Computed values

With LDA, we obtain for clausthalite (PbSe) (ε_biax = +1.5% in the (001) plane) (remark: doubtful: the gap is so narrow that the bands may be inverted) a mean electron mass of 0.10 m_e. Measurements on unstrained PbSe (Fm-3m) find an electron mass of 0.07 m_e (300 K). Calculations on β-CSi (-1.6% axial strain in the [110] direction) with GFN1-xTB (tight binding) yield a mean electron mass of 0.43 m_e. Experiment gives unstrained CSi (zincblende, F-43m) an electron mass of 0.31 m_e. Calculations on Br3HK4 (Pm-3m, #221) with PBE yield a mean electron mass of 0.83 m_e. Calculations on cubic Li2S (ε_biax = -1.2% in the (111) plane) with GLLB-SC yield a mean electron mass of 0.42 m_e. Calculations on wurtzite SZn (ε_biax = +1% in the (0001) plane) with PBEsol+D3(BJ) yield a mean electron mass of 0.18 m_e. Measurements on unstrained SZn (P63mc) find an electron mass of 0.28 m_e (experimental value quoted from Madelung's 1992 compilation). With PBE, we obtain for Al2N3Sc (I-4m2, #119) (keeping the GaAl2N3 lattice) a mean electron mass of 0.46 m_e. With mBJ, we obtain for OSTi (P2_13, #198) a mean electron mass of 1.42 m_e. With WC, we obtain for C (Fd-3m, #227) a mean electron mass of 0.39 m_e. Experiment gives C (Fd-3m) an electron mass of 0.386 m_e (diamond, single crystal, conductivity, time-resolved cyclotron resonance). Calculations on rhombohedral KNbO3 (R3m, #160) (ε_biax = -2.25% in the (0001) plane) with RPBE yield a mean electron mass of 1.02 m_e. Calculations on c-BN (ε_biax = -1% in the (111) plane) with RPBE yield a mean electron mass of 0.39 m_e. With SCAN, we obtain for C2Ca (I4/mmm, #139) (10 GPa) a mean electron mass of 0.40 m_e. Calculations on As2O6Pb (P-31m, #162) (keeping the PbSb2O6 lattice) with PBEsol yield a mean electron mass of 0.32 m_e.